DFT results

Compound & Symmetry & Theory & Result & measured \\
\hline
Ir$_{2}$VO$_{7}$ & Cc & r2SCAN+rVV10 & volumetric mass density 8.76 g/cm3; decomposition energy (negative if stable) 25 meV/atom; cohesive energy E$_{c}$ 5.46 eV atom⁻¹; DOS(E$_{F}$) 0.31 per eV per atom & - \\
AlPO$_{4}$ & Pnma & DFT-r2SCAN & ion-clamped dielectric constant (r²SCAN) 2.80 & AlPO4 (P3221): electronic permittivity 2.35 (along c, optical value quoted from Weber's handbook) \\
Al$_{2}$Ti$_{3}$O$_{5}$ & C2/m & r2SCAN+U & volumetric mass density 4.35 g/cm3; decomposition energy (negative if stable) 257 meV/atom & - \\
Sc2VTe5 & C2/m & HSE06+D3 & calculated band gap 0.56 eV & - \\
Mn$_{3}$Fe$_{9}$O$_{16}$ & Cm & derived from the RPA on the spins' coupling (on r2SCAN+U's orbitals) & absolute RPA energy difference between the ferromagnetic state and the lowest-energy competing magnetic order 146 meV per magnetic atom & - \\
YNbO$_{3}$ & P$\bar{1}$ & DFT-r2SCAN & volumetric mass density 5.97 g/cm3; decomposition energy (negative if stable) 62 meV/atom; cohesive energy E$_{c}$ 7.04 eV atom⁻¹ & - \\
PtHg & P4/mmm & DFT-r2SCAN & formation enthalpy -0.01 eV atom⁻¹ & - \\
Mn$_{11}$W$_{3}$N$_{14}$ & C2 & DFT-r2SCAN & volume 12.2 Å³ per atom & - \\